Calculations on Pd₄S₅F₃ (Imm2) with DFT-PBE yield a volume of 20.0 Å³/atom.
With rev-vdW-DF2, we obtain for moschelite (HgI) a volume of 35.5 Å³/atom. In experiments on it, the volume is 35.39 Å³/atom (diffraction).
With PET-MAD-S 1.6 (machine-learned potential), we obtain for YAlO₃ (R3̄c) ((0001) in-plane biaxial strain of -1%) a volume of 10.0 Å³/atom. As measured, unstrained YAlO3 (P63/mmc) has a volume of 12.34 Å³/atom (diffraction).
With DFT-PBEsol, we obtain for PbOsAs₂ (R3m) (under 4 GPa) a volume of 24.1 Å³/atom.
Calculations on Ge₂ZrTiO₆ (Pmm2) with DFT-PBEsol yield a volume of 13.0 Å³/atom.
Calculations on SnGe₂SiO₈ (C2/m) ((001) in-plane biaxial strain of -1.5%) with MACE-MPA-0 (machine-learned potential) yield a volume of 9.8 Å³/atom.
With GFN1-xTB (tight binding), we obtain for WTiS₄ (Imma) (under 5 GPa) a volume of 15.6 Å³/atom.
With DFT-PBEsol, we obtain for MgCdSSe (Pmm2) a volume of 25.3 Å³/atom.
With DFT-PBEsol, we obtain for InGaAsSb (Pmm2) a volume of 28.4 Å³/atom.
With PW91, we obtain for Ba₃ZrTi₂O₉ (Cmm2) (under 2.5 GPa) a volume of 13.7 Å³/atom.
With AM05, we obtain for AuZn (P6₃/mmc) a volume of 18.0 Å³/atom. Experiment gives AuZn (Pm-3m) a volume of 16.23 Å³/atom (diffraction).
Calculations on fluorite CdF₂ (Fm3̄m) (under 8 GPa) with PET-OMAD-S (machine-learned potential) yield a volume of 12.2 Å³/atom. In experiments on CdF2 (Fm-3m) at ambient pressure, the volume is 13.03 Å³/atom (diffraction).
With MACE-MPA-0 (machine-learned potential), we obtain for WCu (R3̄m) a volume of 14.3 Å³/atom.
With PET-MAD-S 1.6 (machine-learned potential), we obtain for InGa2Al2Sb5 (R3m) (+1% biaxial strain in the (0001) plane) a volume of 30.8 Å³/atom.
Calculations on SiGe (P6₃/mmc) with SevenNet-l3i5 (machine-learned potential) yield a volume of 18.0 Å³/atom.
Calculations on ZnCNi3 (Pm-3m) (+3% biaxial strain in the (001) plane) with DFT-PBE yield a volume of 11.1 Å³/atom.
With MEAM (force field), we obtain for CoCu (P3m1) (-0.5% biaxial strain in the (0001) plane) a volume of 11.5 Å³/atom.
Calculations on ReMoO₆ (P4/mmm) ((001) in-plane biaxial strain of +1.6%) with DFT-PBE yield a volume of 14.1 Å³/atom.
Calculations on ZrOS (P213) with DFT-PBEsol yield a volume of 15.3 Å³/atom. Measurements on it find a volume of 15.40 Å³/atom (diffraction).
With DFT-PBE, we obtain for Ta₂Nb₄AsP₅ (Cm) a volume of 16.2 Å³/atom.
Calculations on CoNi₃Si₈ (Pmmm) ((001) in-plane biaxial strain of +1.5%) with DFT-r2SCAN yield a volume of 13.0 Å³/atom.
Calculations on TiOsP (P6̄2m) with DFT-PBEsol yield a volume of 13.6 Å³/atom.
With LAK, we obtain for NbC (P63/mmc) a volume of 13.7 Å³/atom. In the lab, NbC (Fm-3m) shows a volume of 11.16 Å³/atom (diffraction).
Calculations on W₂Re (Fmmm) with DFT-PBEsol yield a volume of 15.4 Å³/atom.